formula & symmetry & system & method & cell volume per atom [Å3/atom] & measured \\
\hline
rhombohedral Sb4Te3 & R-3m, rhombohedral & -1.5% uniaxial strain along [11-20] & r2SCAN+D4 & 32.3 & - \\
cubic Cr3Ir & Pm-3n, cubic & - & SCAN & 11.9 & volume 12.71 Å³/atom (diffraction) \\
monoclinic Sn4Si9C & Cm, monoclinic & -0.8% uniaxial strain along [001] & hybrid DFT (HSE06) & 21.5 & - \\
tetragonal LaBiS & P4/nmm, tetragonal & - & DFT (r2SCAN) & 28.2 & - \\
tetragonal URh2Ge2 & I4/mmm, tetragonal & +2.4% uniaxial strain along [100] & DFT-LDA & 16.6 & - \\
CeZrSbO6 & P312 & - & DFT (PBEsol) & 14.0 & - \\
cubic Sn7Te & Fm-3m, cubic & - & MACE-MPA-0 (machine-learned potential) & 27.8 & - \\
hexagonal Fe2Mo & P6_3/mmc, hexagonal & - & EAM (force field) & 13.1 & - \\
rhombohedral Ba2TiBiSe6 & R-3, rhombohedral & - & DFT (r2SCAN) & 29.2 & - \\
hexagonal KCoBr3 & P6_3/mmc, hexagonal & no spin & DFT (PBEsol) & 25.1 & - \\
Pt2Cu2Zn & R-3m & - & DFT (PBEsol) & 13.4 & - \\
hexagonal BaAl2Ga2O7 & P6_3/m, hexagonal & at 6 GPa & hybrid DFT (HSE06) & 11.8 & - \\
monoclinic AgCuZnSnTe4 & C2, monoclinic & - & DFT (r2SCAN) & 30.4 & - \\
Ta & Im-3m & -0.5% biaxial strain in the (111) plane & EAM (force field) & 17.9 & unstrained Ta (Im-3m): volume 18.01 Å³/atom (diffraction) \\
Ta2Ni2AlIn & P-4m2 & - & DFT (r2SCAN) & 16.6 & - \\
cubic BaMnSi & P2_13, cubic & - & DFT (PBE) & 26.0 & - \\